Experimentally, SnS2 (P63mc) has a band gap of 2.22 eV (4-layer polytype, optical absorption). At the HSE06+D3 level, 4H-SnS2 shows a theoretical widest gap near the Fermi level of 2.355 eV and a theoretical gap between filled and empty levels of 2.355 eV. According to LDA, a rhenium substitutional on tungsten (ReW) in HfWSi [Pnma] (1 in 8) (remark: doubtful: it includes the strain energy of another functional's geometry) has a substitution energy of 0.00 eV. According to PBEsol, the (101) In2AsSb surface [P4/nmm] (8.5 Å film) has a work function of 4.10 eV. According to r2SCAN-L, Bi substituting for In in In2AlTe4 [I-42m] (1 in 8) has a density of states within about 0.4 eV of the Fermi level of 0.248 states/eV per atom. According to optB86b-vdW, a neutral zirconium-on-hafnium antisite (ZrHf) in HfZrCGe [P-6m2] (32-atom cell) has a density of states within about 0.4 eV of the Fermi level of 0.369 states/eV per atom. According to LDA, the (100) Mn5Co surface [Cmmm] (7.0 Å film) (remark: doubtful) has a net moment of 1.20 μB/atom. At the optB86b-vdW level, a silver substitutional on magnesium (AgMg) in YbMgSi [Pnma] (1 in 8) shows a density of states within about 0.4 eV of the Fermi level of 0.253 states/eV per atom. At the HSE06 level, RbLiCl2 [Cmcm] shows a theoretical smallest direct gap of 6.516 eV. At the PBEsol level, Mg2NF [I41/amd] shows an onset of strong absorption (10 per μm) of 3.616 eV, a reflectance at 589 nm of 12.52 %, a refractive index at 589 nm of 2.095, an extinction coefficient at 589 nm of 0.001, a refractive index at 193 nm of 2.202 and an extinction coefficient at 193 nm of 1.117. According to HISS, SrCaPd2P2 [Pmm2] has a theoretical band gap of 0.00 eV. At the HSE06 level, a neutral tellurium-on-selenium antisite (TeSe) in a sheet of W2SeTe3 (36-atom cell, from the pure elements) (remark: doubtful: it includes the strain energy of another functional's geometry) shows a defect formation energy of 0.62 eV. At the LDA level, a neutral vacancy on the rubidium sublattice (VRb) in RbScIn2Cl6 [R3] (40-atom cell) shows a net spin moment of the cell of 1 μB and a largest spin moment on one atom of 0.513 μB. According to MACE-MPA-0+D3(BJ) (machine-learned potential), BiSbSeTe2 [Cm] has a volume of 31.1 Å³/atom. According to PET-OMAD-S (machine-learned potential), a barium substitutional on strontium (BaSr) in SrNbNO2 [P4mm] (1 in 8) has a substitution energy of 0.18 eV. At the SevenNet-0 (machine-learned potential) level, a neutral selenium-on-magnesium antisite (SeMg) in MgAl2Se4 [P-42m] (28-atom cell, from the pure elements) (remark: doubtful) shows a defect formation energy of 3.26 eV. At the HISS level, a neutral vacancy on the scandium sublattice (VSc) in Sc6Ga2O [Fm-3m] (36-atom cell) shows a density of states within about 0.4 eV of the Fermi level of 0.761 states/eV per atom. At the PBEsol level, NbNi2Si2 [I4/mmm] (remark: without LO-TO splitting) shows a top optical phonon of 553 cm-1. According to HSE06, the (100) CuTiGe surface [I4/mmm] (10.8 Å film) has a theoretical band gap of 0.00 eV. Experimentally, Bi2Te2S (R-3m) has a volume of 32.48 Å³/atom (diffraction). At the r2SCAN+D3(BJ) level, Bi2Te2S [C2/m] shows a volume of 31.8 Å³/atom. According to PBEsol, the (110) surface of La3Ni4Si2 [C2/m] (14.9 Å film) has a surface energy of 1.41 J/m2. At the HSE03 level, the (100) Mg5In surface [Amm2] (6.5 Å film) shows a theoretical band gap of 0.00 eV. According to PBEsol, a tellurium substitutional on sulfur (TeS) (next to 2 Sn and 1 Zr) in ZrSn3S4Se4 [C2/m] (1 in 8) has a substitution energy of 0.71 eV. According to MACE-MPA-0 (machine-learned potential), a platinum substitutional on iridium (PtIr) in Mg4IrZn [I4/mcm] (1 in 8) has a substitution energy of -0.85 eV. At the r2SCAN level, a lead substitutional on gallium (PbGa) in LaPd4Ga [Cmmm] (1 in 6) shows a substitution energy of 1.28 eV. At the LDA level, a neutral vacancy on the barium sublattice (VBa) (site 2 of 2) in Ba3SSe2 [C2/c] (36-atom cell) (remark: doubtful: the moment doesn't fit the electron count, so bands are partly filled on this k-mesh) shows a theoretical widest gap near the Fermi level of 2.345 eV and a theoretical gap between filled and empty levels of 0.000 eV. According to MACE-MPA-0 (machine-learned potential), AgSO4 [I-4] (remark: doubtful: it relaxed to a cell whose proportions differ from the given one's by over 8%) has a bulk modulus of 16 GPa. According to vdW-DF-C09, Ag4Cu2Al7In [Cm] (far pair) has a density of states within about 0.4 eV of the Fermi level of 0.341 states/eV per atom. At the r2SCAN level, LaBiO4 [I41/a] shows a mean electron mass of 0.48 m_e. According to PBEsol, the (110) RhNi2Al3 surface [P4/mmm] (12.3 Å film) has a surface energy of 1.89 J/m2. According to HSE06, a (001)-oriented film of MgPd2As (about 8 Å thick (on the ordered crystal's own axes), with Zn for the outermost Mg) has a theoretical band gap of 0.00 eV. At the PBEsol+DMFT level, a lead substitutional on gallium (PbGa) in D03 Fe3Ga (1 in 8) shows a largest lasting moment of a d shell in the paramagnet of 2.392 μB and a largest instantaneous moment of a d shell of 2.652 μB. At the PBEsol level, a sulfur substitutional on selenium (SSe) (site 2 of 2) in Ag2HgSiSe3Te [Cm] (1 in 12) shows a substitution energy of -0.20 eV.